Calculated properties

Crystal; Symmetry; System; experimental value; Method; Result
SrMgAgZn; R3m; -; -; r²SCAN; "lattice constant a 4.693 Å; lattice constant c 16.35 Å; density 4.555 g/cm³; mean distance to the nearest neighbour 2.850 Å"
RbCd4P2As; #166; +1% (0001) biaxial strain; -; r²SCAN; "lattice constant a 4.452 Å; lattice constant c 36.87 Å; density 5.291 g/cm³; mean distance to the nearest neighbour 2.731 Å; shortest distance from P to its first shell of neighbours 2.573 Å; longest distance from P to its first shell of neighbours 2.608 Å"
Ag2In; #63; -; -; r²SCAN; "lattice constant a 9.007 Å; lattice constant b 5.240 Å; lattice constant c 4.811 Å; density 9.669 g/cm³; mean distance to the nearest neighbour 2.926 Å; shortest distance from In to its first shell of neighbours 2.950 Å"
Ga2S2Te; #109; -; -; r²SCAN; "lattice constant a 7.130 Å; lattice constant c 10.22 Å; density 4.233 g/cm³; mean distance from Te to its 2 nearest neighbours 2.562 Å"
CdPtSn2O6; #65; uniaxial strain ∥ [001]: +0.75%; -; r²SCAN; "lattice constant a 7.478 Å; lattice constant b 10.33 Å; lattice constant c 3.271 Å; density 8.421 g/cm³; mean distance to the nearest neighbour 2.065 Å; shortest distance from O to its first shell of neighbours 2.003 Å"
indium phosphide; -; -; a = 5.87 Å (300 K), density 4.784 g/cm³; r²SCAN; "lattice constant a 5.905 Å; density 4.703 g/cm³; mean distance to the nearest neighbour 2.557 Å; mean distance from P to its 4 nearest neighbours 2.557 Å"
ordered Ga0.4Al0.6N; #139; P = 8 GPa; -; r²SCAN; "lattice constant a 2.883 Å; lattice constant c 20.40 Å; density 5.688 g/cm³; mean distance to the nearest neighbour 2.017 Å; shortest distance from N to its first shell of neighbours 1.984 Å; longest distance from N to its first shell of neighbours 2.061 Å"
ordered Ta4Al0.5Ga0.5Ge; #89; +2.4% (001) biaxial strain; -; r²SCAN; "lattice constant a 6.421 Å; lattice constant c 5.041 Å; density 13.50 g/cm³; mean distance to the nearest neighbour 2.651 Å; shortest distance from Ta to its first shell of neighbours 2.716 Å; longest distance from Ta to its first shell of neighbours 3.427 Å"
HfSnO4; #65; -2.25% (100) biaxial strain; -; r²SCAN; "lattice constant a 6.835 Å; lattice constant b 6.665 Å; lattice constant c 3.126 Å; density 8.424 g/cm³; mean distance to the nearest neighbour 2.042 Å; shortest distance from O to its first shell of neighbours 2.032 Å"
Cs2CaI4; #139; +0.8% (001) biaxial strain; -; r²SCAN; "lattice constant a 6.179 Å; lattice constant c 19.22 Å; density 3.682 g/cm³; mean distance to the nearest neighbour 3.306 Å; shortest distance from Ca to its first shell of neighbours 3.089 Å; longest distance from Ca to its first shell of neighbours 3.115 Å"
Pt3Rh; Pm-3m; -; -; r²SCAN; "lattice constant a 3.906 Å; density 19.18 g/cm³; mean distance to the nearest neighbour 2.762 Å; mean distance from Pt to its 12 nearest neighbours 2.762 Å"
CdSn2I6; C2/m; -1% uniaxial strain along [100]; -; r²SCAN+rVV10; "lattice constant a 15.86 Å; lattice constant b 4.399 Å; lattice constant c 10.40 Å; density 5.243 g/cm³; mean distance to the nearest neighbour 3.078 Å; shortest distance from Cd to its first shell of neighbours 3.001 Å"
Ir2CuZn; C2/m; -; -; r²SCAN; "lattice constant a 8.575 Å; lattice constant b 2.718 Å; lattice constant c 4.707 Å; density 15.82 g/cm³; mean distance to the nearest neighbour 2.618 Å; β of the conventional cell 100.8 °"
CuNbF6; #225; -; -; HSE06; "lattice constant a 8.269 Å; density 3.178 g/cm³; mean distance to the nearest neighbour 1.941 Å"
TiTaRuAl5; #123; -; -; r²SCAN; "lattice constant a 3.805 Å; lattice constant c 8.437 Å; density 6.319 g/cm³; mean distance to the nearest neighbour 2.690 Å"
Al6P5As; #156; P = 1.5 GPa; -; r²SCAN; "lattice constant a 3.872 Å; lattice constant c 18.97 Å; density 2.641 g/cm³; mean distance to the nearest neighbour 2.362 Å; shortest distance from As to its first shell of neighbours 2.401 Å; longest distance from As to its first shell of neighbours 2.436 Å"
CdZn4O5; R3m; +3% biaxial strain in the (0001) plane; -; HSE06; "lattice constant a 3.390 Å; lattice constant c 39.70 Å; density 5.723 g/cm³; mean distance to the nearest neighbour 1.998 Å; shortest distance from O to its first shell of neighbours 1.963 Å; longest distance from O to its first shell of neighbours 2.222 Å"
platinum monogermanide; #166; -; -; r²SCAN; "lattice constant a 4.031 Å; lattice constant c 15.00 Å; density 12.63 g/cm³; mean distance to the nearest neighbour 2.464 Å"
nickel oxide; #166; -; a = 4.18 Å (NaCl type, rhombohedrally distorted), density 6.79 g/cm³ (trigonal, 296 K, X-ray density); GGA-PBEsol; "lattice constant a 2.923 Å; lattice constant c 7.088 Å; density 7.095 g/cm³; mean distance to the nearest neighbour 2.060 Å"
SnNb2O6; C2/c; -; SnNb2O6 (C2/c): a = 17.12 Å (film, 20 nm, X-ray diffraction, on the paper's own axes); r²SCAN; "lattice constant a 17.17 Å; lattice constant b 4.891 Å; lattice constant c 5.587 Å; density 5.672 g/cm³; mean distance to the nearest neighbour 1.909 Å; β of the conventional cell 91.42 °"
wolframite-type MgWO4; P2/c; -1% biaxial strain in the (001) plane; "MgWO4 (P2/c): a = 4.689, b = 5.675, c = 4.929 Å (on the paper's own axes); unstrained MgWO4 (monoclinic, P2/c): density 6.8 g/cm³"; HSE06; "lattice constant a 4.644 Å; lattice constant b 5.628 Å; lattice constant c 4.951 Å; density 6.986 g/cm³; mean distance to the nearest neighbour 1.863 Å; shortest distance from O to its first shell of neighbours 1.779 Å"
La2Ag2O5; #12; -; -; r²SCAN; "lattice constant a 13.18 Å; lattice constant b 4.251 Å; lattice constant c 5.228 Å; density 6.960 g/cm³; mean distance to the nearest neighbour 2.158 Å; β of the conventional cell 110.8 °"
copper indium diselenide; #115; -; CuInSe2 (chalcopyrite, I-42d): density 5.77 g/cm³; r²SCAN; "lattice constant a 4.126 Å; lattice constant c 5.777 Å; density 5.678 g/cm³; mean distance to the nearest neighbour 2.474 Å"
AuGaSe2; #121; -; -; r²SCAN; "lattice constant a 5.647 Å; lattice constant c 13.40 Å; density 6.598 g/cm³; mean distance to the nearest neighbour 2.428 Å; mean distance from Se to its 3 nearest neighbours 2.469 Å"
FrKF2; #166; -; -; r²SCAN; "lattice constant a 4.058 Å; lattice constant c 20.00 Å; density 5.244 g/cm³; mean distance to the nearest neighbour 2.810 Å; shortest distance from Fr to its first shell of neighbours 3.025 Å; longest distance from Fr to its first shell of neighbours 3.025 Å"
ZrTiAs; #139; P = 10 GPa; ZrTiAs (La2Sb type, I4/mmm) at ambient pressure: a = 3.793, c = 14.802 Å; r²SCAN; "lattice constant a 3.699 Å; lattice constant c 14.60 Å; density 7.117 g/cm³; mean distance to the nearest neighbour 2.658 Å; shortest distance from As to its first shell of neighbours 2.643 Å; longest distance from As to its first shell of neighbours 2.790 Å"
ordered Ir3Si0.5Ge0.5; #121; uniaxial strain ∥ [001]: +2.25%; -; r²SCAN; "lattice constant a 5.227 Å; lattice constant c 8.262 Å; density 18.45 g/cm³; mean distance to the nearest neighbour 2.497 Å; shortest distance from Si to its first shell of neighbours 2.449 Å; longest distance from Si to its first shell of neighbours 2.614 Å"
Sc2ZrAl6; #191; -; -; r²SCAN; "lattice constant a 7.687 Å; lattice constant c 3.184 Å; density 3.496 g/cm³; mean distance to the nearest neighbour 2.708 Å"
hexagonal Mn3Sn; -; -; a = 5.676, c = 4.531 Å (Powder XRD of crushed crystals); r²SCAN; "lattice constant a 5.757 Å; lattice constant c 4.599 Å; density 7.134 g/cm³; mean distance to the nearest neighbour 2.827 Å"
calcium orthostannate; #55; -; a = 5.754, b = 9.702, c = 3.266 Å (diffraction, on the paper's own axes); r²SCAN; "lattice constant a 5.745 Å; lattice constant b 9.713 Å; lattice constant c 3.266 Å; density 4.790 g/cm³; mean distance to the nearest neighbour 2.154 Å"
2H-aluminum phosphide; -; P = 1.5 GPa; AlP (F-43m) at ambient pressure: density 2.42 g/cm³; r²SCAN; "lattice constant a 3.841 Å; lattice constant c 6.313 Å; density 2.386 g/cm³; mean distance to the nearest neighbour 2.355 Å; shortest distance from P to its first shell of neighbours 2.355 Å; longest distance from P to its first shell of neighbours 2.364 Å"
PtAu3; #123; -; -; r²SCAN; "lattice constant a 2.902 Å; lattice constant c 8.028 Å; density 19.30 g/cm³; mean distance to the nearest neighbour 2.852 Å; mean distance from Au to its 12 nearest neighbours 2.889 Å"